First-principles data

compound & symmetry & theory & remark & result & experiment \\
\hline
C$_{8}$HCsN$_{4}$O$_{2}$ & #2 & HSE & - & ε$_{∞}$ 2.95; index of refraction 1.72; birefringence 0.483; below-gap reflectance 0.070; electronic part of the polarisability (α$_{el}$) 21.3 Å³ per formula unit & - \\
YAuSe2 & Pmn21 & HSE & - & ε$_{∞}$ 7.94; index of refraction 2.82; birefringence 0.251; below-gap reflectance 0.227; electronic part of the polarisability (α$_{el}$) 16.6 Å³ per formula unit & - \\
LiErO$_{2}$ & #14 & HSE & - & ε$_{∞}$ 3.31; index of refraction 1.82; birefringence 0.025; below-gap reflectance 0.084; electronic part of the polarisability (α$_{el}$) 5.17 Å³ per formula unit & - \\
PdCrO$_{4}$ & #65 & r²SCAN+U and HSE06 & - & ε$_{∞}$ 9.93; ε$_{ion}$ 9.89; index of refraction 3.15; birefringence 0.265; below-gap reflectance 0.269; electronic part of the polarisability (α$_{el}$) 10.7 Å³ per formula unit & - \\
LaY$_{2}$TaO$_{7}$ & #63 & HSE & - & ε$_{∞}$ 4.04; index of refraction 2.01; birefringence 0.035; below-gap reflectance 0.113; electronic part of the polarisability (α$_{el}$) 18.2 Å³ per formula unit & - \\
SrBi$_{2}$O$_{6}$ & #162 & HSE & - & ε$_{∞}$ 3.83; index of refraction 1.96; birefringence 0.308; below-gap reflectance 0.105; electronic part of the polarisability (α$_{el}$) 16.7 Å³ per formula unit & - \\
Ca$_{5}$MgS$_{6}$ & #12 & HSE & - & ε$_{∞}$ 4.55; index of refraction 2.13; birefringence 0.001; below-gap reflectance 0.131; electronic part of the polarisability (α$_{el}$) 34.5 Å³ per formula unit & - \\
CaHfN2 & R-3m & HSE & - & ε$_{∞}$ 7.17; index of refraction 2.68; birefringence 0.235; below-gap reflectance 0.208; electronic part of the polarisability (α$_{el}$) 8.35 Å³ per formula unit & - \\
Y$_{6}$ZnGe$_{2}$S$_{14}$ & #143 & HSE & - & ε$_{∞}$ 6.43; index of refraction 2.54; birefringence 0.039; below-gap reflectance 0.189; electronic part of the polarisability (α$_{el}$) 74.9 Å³ per formula unit & - \\
AgBiO2 & P21/m & HSE & - & ε$_{∞}$ 5.37; index of refraction 2.32; birefringence 0.217; below-gap reflectance 0.158; electronic part of the polarisability (α$_{el}$) 9.84 Å³ per formula unit & - \\
ullmannite-type IrSbSe & - & HSE & - & ε$_{∞}$ 14.5; index of refraction 3.81; birefringence 0.000; below-gap reflectance 0.341; electronic part of the polarisability (α$_{el}$) 11.8 Å³ per formula unit & - \\
Ba$_{4}$Sn$_{3}$O$_{10}$ & #64 & r²SCAN & - & ε$_{∞}$ 3.77; ε$_{ion}$ 21.0; index of refraction 1.94; birefringence 0.057; below-gap reflectance 0.103; electronic part of the polarisability (α$_{el}$) 31.9 Å³ per formula unit & - \\
K2NiF4-type Rb$_{2}$MgF$_{4}$ & #139 & r²SCAN & - & ε$_{∞}$ 2.08; ε$_{ion}$ 3.57; index of refraction 1.44; birefringence 0.005; below-gap reflectance 0.033; electronic part of the polarisability (α$_{el}$) 7.14 Å³ per formula unit & - \\
Cu$_{2}$CrS$_{4}$ & #121 & HSE & - & ε$_{∞}$ 7.39; index of refraction 2.72; birefringence 0.439; below-gap reflectance 0.214; electronic part of the polarisability (α$_{el}$) 22.0 Å³ per formula unit & - \\
Bi$_{2}$MgS$_{4}$ & #12 & HSE & - & ε$_{∞}$ 7.95; index of refraction 2.82; birefringence 0.349; below-gap reflectance 0.227; electronic part of the polarisability (α$_{el}$) 28.5 Å³ per formula unit & - \\
γ-zinc orthophosphate & #14 & r²SCAN & - & ε$_{∞}$ 2.82; ε$_{ion}$ 7.25; index of refraction 1.68; birefringence 0.046; below-gap reflectance 0.064; electronic part of the polarisability (α$_{el}$) 14.3 Å³ per formula unit & - \\
monoclinic barium bismuthate & #12 & HSE & - & ε$_{∞}$ 6.98; index of refraction 2.64; birefringence 0.084; below-gap reflectance 0.203; electronic part of the polarisability (α$_{el}$) 13.2 Å³ per formula unit & electronic permittivity = 7 (fit of reflectivity spectra) \\
Sr$_{2}$GeSe$_{2}$S$_{2}$ & #40 & HSE & - & ε$_{∞}$ 5.02; index of refraction 2.24; birefringence 0.112; below-gap reflectance 0.146; electronic part of the polarisability (α$_{el}$) 25.5 Å³ per formula unit & - \\
chalcopyrite silver aluminium sulfide & - & r²SCAN & - & ε$_{∞}$ 5.26; ε$_{ion}$ 2.35; index of refraction 2.29; birefringence 0.076; below-gap reflectance 0.154; electronic part of the polarisability (α$_{el}$) 11.9 Å³ per formula unit & refractive index = 2.3 (chalcopyrite) \\
GaSb (gallium antimonide) & #136 & r²SCAN and r²SCAN+rVV10 & has imaginary modes & ε$_{∞}$ 13.5; ε$_{ion}$ 1.04; index of refraction 3.67; birefringence 0.179; below-gap reflectance 0.327; electronic part of the polarisability (α$_{el}$) 11.6 Å³ per formula unit & GaSb (F-43m): electronic permittivity = 14.4 (table mostly at 300 K), refractive index = 3.8 (optical region) \\
BaGeB2Se6 & P1 & HSE & - & ε$_{∞}$ 6.52; index of refraction 2.55; birefringence 0.158; below-gap reflectance 0.191; electronic part of the polarisability (α$_{el}$) 36.1 Å³ per formula unit & - \\
Ba$_{6}$Te$_{5}$Se & #12 & HSE & - & ε$_{∞}$ 5.20; index of refraction 2.28; birefringence 0.001; below-gap reflectance 0.152; electronic part of the polarisability (α$_{el}$) 70.1 Å³ per formula unit & - \\
MgZnO$_{2}$ & #166 & HSE & - & ε$_{∞}$ 3.58; index of refraction 1.89; birefringence 0.015; below-gap reflectance 0.095; electronic part of the polarisability (α$_{el}$) 4.20 Å³ per formula unit & - \\
BiIn$_{2}$Se$_{4}$ & #126 & r²SCAN and r²SCAN+rVV10 & - & ε$_{∞}$ 7.87; ε$_{ion}$ 8.79; index of refraction 2.80; birefringence 0.047; below-gap reflectance 0.225; electronic part of the polarisability (α$_{el}$) 34.7 Å³ per formula unit & - \\
CaZr(BO$_{3}$)$_{2}$ (calcium zirconium borate) & #148 & r²SCAN & - & ε$_{∞}$ 3.29; ε$_{ion}$ 8.17; index of refraction 1.81; birefringence 0.135; below-gap reflectance 0.084; electronic part of the polarisability (α$_{el}$) 11.7 Å³ per formula unit & - \\
Y$_{2}$AlVO$_{6}$ & #14 & HSE & - & ε$_{∞}$ 4.12; index of refraction 2.03; birefringence 0.014; below-gap reflectance 0.116; electronic part of the polarisability (α$_{el}$) 13.1 Å³ per formula unit & - \\
Cs$_{2}$PbO$_{3}$ & #63 & HSE & - & ε$_{∞}$ 3.54; index of refraction 1.88; birefringence 0.145; below-gap reflectance 0.094; electronic part of the polarisability (α$_{el}$) 14.9 Å³ per formula unit & - \\
ZnInAsSe & #160 & r²SCAN and r²SCAN+rVV10 & - & ε$_{∞}$ 9.00; ε$_{ion}$ 3.36; index of refraction 3.00; birefringence 0.092; below-gap reflectance 0.250; electronic part of the polarisability (α$_{el}$) 17.7 Å³ per formula unit & - \\
Cu$_{3}$VO$_{4}$ (copper(I) vanadate) & #121 & HSE & - & ε$_{∞}$ 6.89; index of refraction 2.62; birefringence 0.047; below-gap reflectance 0.201; electronic part of the polarisability (α$_{el}$) 14.5 Å³ per formula unit & - \\
MgCoCr4O8 & I-4m2 & HSE & - & ε$_{∞}$ 4.32; index of refraction 2.08; birefringence 0.003; below-gap reflectance 0.123; electronic part of the polarisability (α$_{el}$) 18.2 Å³ per formula unit & - \\
TiNb$_{2}$O$_{7}$ (titanium niobium oxide) & #8 & HSE & - & ε$_{∞}$ 4.71; index of refraction 2.17; birefringence 0.084; below-gap reflectance 0.136; electronic part of the polarisability (α$_{el}$) 17.7 Å³ per formula unit & TiNb2O7 (alloy, C2/m): refractive index = 2.37 (at 589 nm, spectroscopic ellipsometry) \\
CuGaSnSe$_{4}$ & #82 & r²SCAN and r²SCAN+rVV10 & - & ε$_{∞}$ 9.17; ε$_{ion}$ 2.55; index of refraction 3.03; birefringence 0.045; below-gap reflectance 0.254; electronic part of the polarisability (α$_{el}$) 30.0 Å³ per formula unit & - \\